Computed values

Q: What does DFT (r2SCAN) give for Ga$_4$CaO$_7$ [C2/c, No. 15] ([100] axis strained uniaxially by +0.8%)?
A: The volume per atom is 13.7 Å³/atom.
In experiments on unstrained Ga4CaO7 (C2/c), the volume is 13.36 Å³/atom (diffraction).

Task: estimate the DFT (r2SCAN) result for Y4Au3Zn [P4/mmm] (-3% biaxial strain in the (001) plane) (remark: doubtful).
Answer: elastic strain energy 17.03 meV atom⁻¹

Task: estimate the PBEsol+SOC result for AgGdOSe [P4/nmm, No. 129].
Answer: m$_e$* 0.19 m0

Q: What does hybrid DFT (HSE06) give for LuVNO [P4/mmm] (+3% biaxial strain in the (001) plane)?
A: The relative change in the (001) interplanar spacing is -0.881 %.

Task: estimate the HSE06+D3 result for Sc$_2$S$_2$Se [R$\bar{3}$m, No. 166].
Answer: elastic constant C$_{33}$ 29.61 GPa, elastic constant C$_{44}$ 5.14 GPa and VRH Poisson's ratio 0.268

Q: What does hybrid DFT (HSE06) give for Sc$_2$O$_3$ [Pbca, No. 61] (+1.2% biaxial strain parallel to (100)) (remark: doubtful)?
A: The directional harmonic mean hole mass ⟨1/m$_h$*⟩⁻¹ is 1.333 m0.

Q: What does ωB97X give for ordered Rb$_{0.5}$K$_{0.5}$N$_3$ [I422, No. 97]?
A: The theoretical direct gap E$_g$,dir is 10.18 eV.

Task: estimate the PET-OMat-S+D3(BJ) (machine-learned potential) result for C$_{14}$H$_{14}$N$_4$O$_6$ [P$\bar{1}$, No. 2] (at a pressure of 6 GPa).
Answer: lowest zone-center optical phonon frequency (negative if imaginary) 74.64 1/cm

Q: What does DFT-PBEsol give for AuIrBa$_2$ [R3m, No. 160] (+1.2% biaxial strain parallel to (0001))?
A: The Fermi-surface average of v$_F$ is 2.317 10⁵ m/s, the elastic strain energy is 2.933 meV atom⁻¹ and the mean biaxial stress (tension positive) is 1.179 GPa.

Q: What does hybrid DFT (HSE06) give for Co2Sn3 [P-3m1]?
A: The theoretical E$_{gap}$ is 0.00 eV.

Q: What does rVV10 give for PbS [R3m]?
A: The theoretical direct gap E$_g$,dir is 1.750 eV.
Experiment gives PbS (rocksalt, Fm-3m) a smallest direct gap of 0.41 eV (300 K, direct).

Task: estimate the DFT-PBEsol result for RbYS2 [R-3m] (+1.2% shear strain between [11-20] and [0001]).
Answer: lowest zone-center optical phonon frequency (negative if imaginary) 75.29 1/cm

Q: What does SCAN give for ordered PbGe$_{0.5}$Si$_{0.5}$P$_2$ [I$\bar{4}$, No. 82] (in the unit cell of Hg$_2$GeSiP$_4$)?
A: The theoretical E$_{gap}$ is 0.00 eV.

Task: estimate the DFT-PBEsol result for Zn$_2$Au$_9$Fe [P4/mmm, No. 123].
Answer: ΔH$_f$ -0.02 eV atom⁻¹

Q: What does PET-OMat-S (machine-learned potential) give for RuPt2NiAl4 [Cmmm]?
A: The lowest zone-center optical phonon frequency (negative if imaginary) is 74.20 1/cm.

Task: estimate the r2SCAN+D3(BJ) result for C$_{14}$H$_{20}$MnN$_2$S$_{10}$ [P$\bar{1}$, No. 2].
Answer: density ρ 1.637 g/cm^3, mean NN distance 1.312 Å, cell parameter a 6.487 Å, lattice parameter b 9.405 Å, cell parameter along the c axis 10.85 Å and average first-shell bond length around the S site 1.512 Å